| crystal | space group | case | lab value | theory | result |
|---|---|---|---|---|---|
| ZnHgBr₄ | - | sheet | - | DFT-PBEsol | cell parameter a 3.858 Å; b 6.769 Å; mean nearest-neighbor separation 2.645 Å; thickness d from the bottommost to the topmost atom 3.100 Å |
| Cu2V2O7 | C2/m | - | Cu2V2O7 (β (ziesite), C2/c): density 3.869 g/cm³ (calculated from X-ray cell) | DFT-PBE | cell parameter a 8.697 Å; b 8.325 Å; c lattice constant 5.415 Å; mass density 3.295 g/cc; mean nearest-neighbor separation 1.750 Å; β (conventional cell) 118.8 ° |
| Zn₃CdS₄ | Cm, monoclinic | at 12 gigapascals | - | DFT-PBE | cell parameter a 13.96 Å; b 3.729 Å; c lattice constant 6.489 Å; mass density 4.824 g/cc; mean nearest-neighbor separation 2.279 Å; mean S-site bond distance (CN = 4) 2.307 Å |
| tetragonal CsO₂ | - | - | a = 4.469, c = 7.324 Å (295 K, synchrotron X-ray powder diffraction), density 3.8 g/cm³ (tetragonal) | DFT-PBEsol | cell parameter a 4.323 Å; c lattice constant 7.143 Å; mass density 4.102 g/cc; mean nearest-neighbor separation 1.860 Å; shortest Cs–neighbor distance in the first coordination shell 2.902 Å; longest Cs bond length in the first coordination shell 3.129 Å |
| Al₁₁V₂Ba₇ | P3̄m1, trigonal | - | - | DFT-PBE | cell parameter a 6.038 Å; c lattice constant 17.25 Å |
| AlGaIn₂N₄ | Pm, monoclinic | - | - | DFT-PBEsol | cell parameter a 5.760 Å; b 3.326 Å; c lattice constant 5.814 Å; mass density 6.038 g/cc; mean nearest-neighbor separation 1.963 Å; β (conventional cell) 109.3 ° |
| Mn₃VP₄O₁₆ | Pm, monoclinic | - | - | PBE+U | cell parameter a 4.905 Å; b 6.001 Å; c lattice constant 9.944 Å; β (conventional cell) 90.90 ° |
| NiPd₂PtSi₄ | Pm, monoclinic | - | - | DFT-PBE | cell parameter a 5.519 Å; b 3.506 Å; c lattice constant 5.980 Å; mass density 8.308 g/cc; mean nearest-neighbor separation 2.395 Å; β (conventional cell) 90.27 ° |